DFT results

With r²SCAN+rVV10, we obtain for BaNi3P [I4mm, no. 107] a formation energy of -0.32 eV/atom.
Calculations on MgSn2F6 [P21/c, no. 14] with r2SCAN yield a formation energy of -2.86 eV/atom.
Calculations on BiSCl [Pnma] with r2SCAN yield a formation energy of -0.78 eV/atom. As measured, BiSCl (Pnma) has a formation enthalpy of -207.5 kJ/mol (powder, 298 K, decomposition pressure measurements).
With r²SCAN+U, we obtain for Mn2VSbO6 [P1, no. 1] a formation energy of -2.06 eV/atom.
Calculations on ThSnN3 [Pbam] with r2SCAN yield a formation energy of -0.61 eV/atom.
Calculations on Ca3Fe2O5Br2 [I4/mmm, no. 139] with r²SCAN+rVV10 yield a formation energy of -2.42 eV/atom.
Calculations on LuAlO3 perovskite with r²SCAN+D3 yield a formation energy of -3.67 eV/atom.
With r2SCAN, we obtain for Cs2InGaTe4 [I-42m] a formation energy of -0.89 eV/atom.
With r2SCAN, we obtain for Nd2ZnGa [Fm-3m, no. 225] a formation energy of -0.50 eV/atom.
Calculations on (SCl2)(POCl3) [P1, no. 1] with r²SCAN+D4 yield a formation energy of -0.85 eV/atom.
Calculations on Co3Sb2O6 [I-43m, no. 217] with r²SCAN+U yield a formation energy of -1.26 eV/atom.
With r2SCAN, we obtain for Li2B11C3 [Cm, no. 8] a formation energy of -0.10 eV/atom.
With rev-vdW-DF2, we obtain for KAuS [Cmcm, no. 63] a formation energy of -0.79 eV/atom.
With r2SCAN, we obtain for URuGe [Pnma, no. 62] a formation energy of -0.54 eV/atom.
Calculations on CsBa2I5 [Cmcm] with PBE yield a formation energy of -1.74 eV/atom.
Calculations on GdAlSi [I41md, no. 109] with r2SCAN yield a formation energy of -0.66 eV/atom.